Simulation summary

r2SCAN run on triclinic Cs18Ti4O17 (P-1) finished: cell volume per atom = 25.8 Å^3/atom
HSE06 run on monoclinic LuAgI4 (P2/c) finished: cell volume per atom = 44.7 Å^3/atom
r2SCAN+U+rVV10 run on orthorhombic CrCl2F (Immm) finished: cell volume per atom = 18.8 Å^3/atom
r2SCAN run on cubic BaRhSb (P2_13) finished: cell volume per atom = 29.2 Å^3/atom
r2SCAN run on orthorhombic WCo6Pt (Amm2) finished: cell volume per atom = 11.8 Å^3/atom
r2SCAN run on monoclinic NiZr2Te4 (Pm), without spin polarization finished: cell volume per atom = 29.7 Å^3/atom
PBEsol run on orthorhombic Ti8SnO (C222_1) finished: cell volume per atom = 15.7 Å^3/atom
r2SCAN run on trigonal Pt7Cu2 (P-31m) finished: cell volume per atom = 14.6 Å^3/atom
r2SCAN run on Fe3N (C2221) finished: cell volume per atom = 10.5 Å^3/atom [measured: Fe3N (P6322): volume 10.58 Å³/atom (diffraction)]
r2SCAN run on Lu4Rh7Ge6 (Im-3m) finished: cell volume per atom = 16.6 Å^3/atom [measured: volume 16.48 Å³/atom (diffraction)]
r2SCAN run on Ca2Al2Ge2Te (P63/mmc) finished: cell volume per atom = 24.5 Å^3/atom
r2SCAN run on Pt12Si5P (P4/mmm) finished: cell volume per atom = 15.5 Å^3/atom
r2SCAN run on tetragonal CsBaRu4As4 (P4/mmm) finished: cell volume per atom = 23.0 Å^3/atom
r2SCAN+rVV10 run on rhombohedral ScSb3Te6 (R-3m) finished: cell volume per atom = 32.4 Å^3/atom
r2SCAN run on W3Ir29 (Pm-3m), no spin finished: cell volume per atom = 14.3 Å^3/atom
r2SCAN run on hexagonal HfMo2In2C2 (P6_3/mmc) finished: cell volume per atom = 15.3 Å^3/atom
r2SCAN+U run on triclinic PtWO4 (P-1) finished: cell volume per atom = 12.9 Å^3/atom
r2SCAN run on orthorhombic Hf2Rh5Ga (Pbam) finished: cell volume per atom = 15.1 Å^3/atom
r2SCAN run on orthorhombic Li10Mg3Zn7N10 (Pmn2_1) finished: cell volume per atom = 9.8 Å^3/atom
r2SCAN+U run on triclinic Bi2Mg8O11 (P-1) finished: cell volume per atom = 11.2 Å^3/atom
r2SCAN run on tetragonal SrY5ZnS5 (P4/nmm) finished: cell volume per atom = 22.7 Å^3/atom
r2SCAN run on Cs3Ti5O11 (P21/m) finished: cell volume per atom = 15.1 Å^3/atom
r2SCAN+D4 run on BiGeTe2I (R3m) finished: cell volume per atom = 33.9 Å^3/atom
r2SCAN run on orthorhombic Si12C11 (C222) finished: cell volume per atom = 10.8 Å^3/atom
HSEsol run on Ca3WO6 (P21/c) finished: cell volume per atom = 12.5 Å^3/atom [measured: volume 12.91 Å³/atom (diffraction)]
r2SCAN run on CaCeTiN3 (C2/c) finished: cell volume per atom = 15.3 Å^3/atom
r2SCAN run on rhombohedral Mg8Rh3IrCu12 (R-3m) finished: cell volume per atom = 14.4 Å^3/atom
r2SCAN+rVV10 run on Na2ZrAl5Si2 (I4/mmm) finished: cell volume per atom = 19.2 Å^3/atom
r2SCAN run on tetragonal LiAgCdGeS4 (I-4) finished: cell volume per atom = 22.1 Å^3/atom
r2SCAN run on NaSr2YOs4Si4 (P4/mmm) finished: cell volume per atom = 22.1 Å^3/atom
r2SCAN run on Be13C5N2 (P4/mmm) finished: cell volume per atom = 7.3 Å^3/atom
r2SCAN run on orthorhombic Zr5Ge2Bi2 (Cmce) finished: cell volume per atom = 22.1 Å^3/atom